MgZn4O5 (I4/mmm), +0.75% (100) biaxial strain / rMS-RPBEl / calculated band-gap energy: 1.32 eV; vs measured: Mg0.2Zn0.8O (wurtzite, P63mc): band gap 3.58 eV (film, 300 K, UV-Vis transmittance and reflectance)
InScAl3N5 (R3m), constrained to the InGaAl3N5 lattice / r2SCAN / minimum optical phonon frequency ω_min at the Γ point (imaginary modes negative): 56.03 cm⁻¹ / direction-averaged optical dielectric constant: 5.172 / n_∞ (orientational average): 2.274 / birefringence (n_e − n_o): -0.037